Computed values

B2NP [Cmm2] was studied in LDA, where its calculated bandgap equals 0.46 eV. Within PBE+D3(BJ), InGaSe2 [R3m] is found to have an average volume per atom of 26.7 Å^3/atom. the niobium titanium vanadium oxide Nb2TiVO8 [Pmmm] (+1.5% (001) biaxial strain) was studied in MACE-MPA-0 (machine-learned potential), where its average volume per atom equals 11.9 Å^3/atom. NaCl-type aluminium arsenide was studied in PBE, where its density of states within about 0.2 eV of the Fermi energy equals 0.418 states/eV per atom and its ⟨vF⟩ equals 7.356 10⁵ m/s. Within MACE-MPA-0 (machine-learned potential), theta-aluminium oxide is found to have an average volume per atom of 9.7 Å^3/atom. Experimentally, it has a volume of 9.37 Å³/atom (diffraction). Within PBEsol, a two-dimensional (2D) nanosheet of GaI3 (gallium(III) iodide) is found to have a softest optical mode frequency at q = 0 (negative if unstable) of 45.47 cm-1. Within PBEsol, the tin zinc selenide SnZnSe2 [R-3m] (remark: without LO-TO splitting) is found to have an ω_max(Γ) of 155 cm-1. NaBiS2 [R-3m] (at 3 GPa) was studied in PBEsol, where its average volume per atom equals 22.1 Å^3/atom. Within PBEsol, Li2GeMoS6 [R3] is found to have a unit cell dimension a of 6.144 Å, a cell length c of 17.16 Å, a crystallographic density Dx of 3.328 g/cc and an average nearest-neighbor distance of 2.314 Å. Within PBEsol, the tungsten molybdenum carbide WMoC [P3m1] (under uniaxial strain of -1.5% in the [1-100] direction) is found to have an average volume per atom of 12.2 Å^3/atom. Within PBE, Al4SbP3 [P-43m] (under uniaxial strain of +2% in the [001] direction) is found to have an average volume per atom of 23.5 Å^3/atom. Within PBEsol, Ga2AlN3 [Imm2] (remark: without LO-TO splitting) is found to have an ω_max(Γ) of 700 cm-1.